Calculations on BaCu$_2$O$_3$ (Cmmm) (double counting: following, kelvin: 600) with PBEsol+DMFT at 600 K, paramagnetic yield a paramagnet's largest lasting local moment along one axis by DMFT of 0.8 μB and a largest instantaneous local moment along one axis by DMFT of 0.92 μB.

Calculations on Na2HfF6 (Fddd) with hybrid DFT (HSE06) yield a calculated least direct gap of 9.51 eV.

Calculations on Al6CrGeO11(OH)3 (P1) with r²SCAN+U yield a net moment of 0.0 μB per atom.

Calculations on intermetallic CeCo2Al6 (Pmma) with DFT (r2SCAN) yield an energy of formation of -0.3 eV per atom.

Calculations on Mn$_2$O$_4$V (Imma) with r²SCAN+U yield a density of 4.69 g/cm³ and an energy above competing phases of 14 meV/atom.

With hybrid DFT (HSE06), we obtain for GaS (Pnnm) a calculated least direct gap of 2.93 eV. Measurements on GaS (P63/mmc) find a smallest direct gap of 2.8 eV (298 K, approximate one-photon absorption edge).

Calculations on Br$_2$I$_4$PdRb$_2$ (I4/mmm) with HSEsol yield an energy of formation of -0.9 eV per atom.

Calculations on Be$_2$O$_4$Si (Imma) with DFT (r2SCAN) yield a shear modulus of 172 GPa and a Young's modulus of 417 GPa. Experiment gives Be2O4Si (phenacite, R-3) a shear modulus of 98.9 GPa (single crystal, 298 K, isotropic average).

Calculations on O$_{14}$P$_2$Pb$_3$WZn$_3$ (P321) with hybrid DFT (HSE06) yield a volume of 14 Å³ per atom. In the lab, it shows a volume of 13.79 Å³/atom (293 K, diffraction).

Calculations on ThCl4 (I41/amd) with r²SCAN+rVV10 yield a density of 4.60 g/cm³, an energy above competing phases of 14 meV/atom and a cohesive energy of 4.89 eV/atom. Measurements on it find a density of 4.6 g/cm³ (ThCl4 type, body-centred tetragonal, X-ray density, X-ray diffraction) and a cohesive energy of 4.75 eV per atom (heats of formation).

Calculations on Sc2Be3C3 (P3m1) with DFT (r2SCAN) yield a net moment of 0.0 μB per atom.

With r²SCAN+D4, we obtain for 1T-ZrS2 (P-3m1) a net moment of 0.0 μB per atom.

Calculations on Fe$_2$SiW (P3m1) with DFT (r2SCAN) yield a volume of 12 Å³ per atom.

Calculations on CoCuSb2 (P-3m1) with DFT (r2SCAN) (remark: the magnetic order is undecided) yield a largest atomic moment of 0.25 μB, a magnetisation of 0.04 T, a size of the spin polarisation at Fermi level of 19 % and a lead of parallel spins over the best other order of 2 meV per magnetic atom.

With DFT (r2SCAN), we obtain for Pd$_2$Rh$_2$V (Cmmm) a largest atomic moment of 0.74 μB, a magnetisation of 0.00 T, a size of the spin polarisation at Fermi level of 0.0 % and a lead of parallel spins over the best other order of -6 meV per magnetic atom.

With DFT (r2SCAN), we obtain for C$_2$NTa$_3$ (R3m) a net moment of 0.0 μB per atom.